DFT results

[LDA] ZrSi5N8 (#82) (remark: doubtful): mean electron mass = 1.11 m_e
[r2SCAN+rVV10] Hf3ZrSe8 (C2/m) (remark: doubtful): mean electron mass = 0.48 m_e
[GGA-PBEsol] scandium gallium aluminum nitride (ScGaAlN3) (#44): mean electron mass = 0.48 m_e
[GFN1-xTB (tight binding)] 6H-silicon carbide (#186), +4.5% biaxial strain in the (0001) plane, other dimensions held: mean electron mass = 0.63 m_e; vs experimental value: unstrained SiC (6H, P63mc): electron mass 0.61 m_e
[GGA-PBE] barium lanthanum tantalum oxide (Ba2LaTaO6) (#148), +4.5% biaxial strain in the (0001) plane, other dimensions held: mean electron mass = 0.75 m_e
[PBE+D3(BJ)] RbAgO (I4/mmm), on the lattice of CsAgO: mean electron mass = 0.57 m_e
[revPBE] magnesium cadmium mercury telluride (Mg3Cd4HgTe8) (#6): mean electron mass = 0.11 m_e
[GLLB-SC] AlB2P3 (P3m1), +1% uniaxial strain along [0001]: mean electron mass = 0.39 m_e
[r²SCAN] Sr2MgWO6 (I4/m): mean electron mass = 1.20 m_e
[r²SCAN] NaCuS (P4/nmm), +1% biaxial strain in the (001) plane: mean electron mass = 0.18 m_e
[GGA-PBEsol] cubic strontium titanate (#221), -0.75% biaxial strain in the (001) plane: mean electron mass = 0.53 m_e; vs experimental value: SrTiO3 (Pm-3m): electron mass 1.5 mₑ (a cyclotron mass, at a low temperature, by quantum oscillations, on electron-doped single crystals)
[PBE+D3(BJ)] LiInNCl (#160): mean electron mass = 0.18 m_e
[GGA-PBEsol] ScInAlGaO6 (#146), -2.25% biaxial strain in the (0001) plane, other dimensions held: mean electron mass = 0.36 m_e
[PBEsol+D3(BJ)] aluminum gallium arsenide (Al3GaAs4) (#215), +4.5% biaxial strain in the (111) plane (remark: doubtful): mean electron mass = 0.05 m_e
[PBE+D3(BJ)] rutile SnO2 (P42/mnm), +0.8% biaxial strain in the (001) plane: mean electron mass = 0.17 m_e; vs experimental value: unstrained SnO2 (P42/mnm): electron mass 0.3 m_e (density-of-states)
[GGA-PBEsol] Rb2GeSe3 (#12), -0.8% uniaxial strain along [001]: mean electron mass = 0.96 m_e
[r²SCAN] delafossite AgTaN2, +1% biaxial strain in the (0001) plane: mean electron mass = 0.38 m_e
[GGA-PBE] Pb2InNbO6 (lead indium niobate) (#123) (remark: doubtful): mean electron mass = 0.46 m_e
[GGA-PBEsol] cadmium zinc sulfide (CdZn4S5) (#160): mean electron mass = 0.16 m_e
[r²SCAN] strontium zirconium titanium oxide (Sr2ZrTiO6) (#225), +2% biaxial strain in the (111) plane, other dimensions held: mean electron mass = 0.66 m_e
[SCAN] Ga2BP3 (#9): mean electron mass = 0.29 m_e
[LDA] yttrium gallium aluminum nitride (YGa2AlN4) (#6): mean electron mass = 0.23 m_e
[GGA-PBEsol] yttrium gallium aluminum nitride (YGa2Al3N6) (#156), +2% biaxial strain in the (11-20) plane: mean electron mass = 0.21 m_e
[PBE+D4] HgAlInO2Se2 (C2): mean electron mass = 0.24 m_e